Simulation summary

| Compound | Space group | System | Theory | Remark | Result | observed |
|---|---|---|---|---|---|---|
| Sn2Au2Ba | I4/mmm, No. 139 | - | PBEsol | without LO-TO splitting | highest Γ-point phonon frequency 142 1/cm | - |
| Ga2MoTi2 | C2/m, No. 12 | - | PET-MAD-S 1.6 (machine-learned potential) | - | mean atomic volume 15.5 Å³/atom | - |
| TiZrHf2Si2 | Fmm2, No. 42 | - | PBEsol | without LO-TO splitting | highest Γ-point phonon frequency 376 1/cm | - |
| In2MnCdF6 | Fm-3m | - | PBEsol | not the ground state; doubtful | hole effective mass (harmonic mean over directions) 1.826 mₑ | - |
| MoNaCl6 | R-3, No. 148 | +1% uniaxial strain along [0001] | OFR2 | - | net magnetization 0.12 μB/atom | - |
| B3 BeS | - | - | r2SCAN | - | cell length a 4.869 angstrom; density 2.364 g/cc; mean nearest-neighbor separation 2.108 angstrom; distance from sulfur to the closest atom in its first coordination shell 2.108 angstrom; maximum first-shell bond length around sulfur 2.108 angstrom | a = 4.865 Å (sphalerite, 298 K), density = 2.36 g/cm³ (cubic, 298 K) |
| TiZr3Ta4Si4 | C2/m, No. 12 | - | r2SCAN | - | mean atomic volume 17.1 Å³/atom | - |
| Ge5SSe3Te | R3m | at 3 GPa | r2SCAN | - | lowest optical phonon frequency at Γ (imaginary shown as negative) 44.41 1/cm | - |
| Ag2KRbSe2 | P4mm, No. 99 | - | PET-MAD-S 1.6 (machine-learned potential) | - | single-crystal elastic constant C44 11.54 GPa; polycrystalline Poisson's ratio ν (Hill average) 0.291; polycrystalline longitudinal elastic wave velocity vl 3.009 km/s; polycrystalline transverse sound velocity 1.634 km/s; Debye characteristic temperature from elastic data 180.1 K | - |
| MgTe | P42/mnm | - | r2SCAN | - | lowest optical phonon frequency at Γ (imaginary shown as negative) 15.30 1/cm | - |
| Ag4PtPd4 | I4/mmm, No. 139 | - | PET-OMat-S (machine-learned potential) | without LO-TO splitting | highest Γ-point phonon frequency 168 1/cm | - |
| α-YC2 | - | +2% biaxial strain in the (001) plane | r2SCAN | - | mean atomic volume 14.5 Å³/atom | unstrained YC2 (I4/mmm): volume = 13.95 Å³/atom (diffraction) |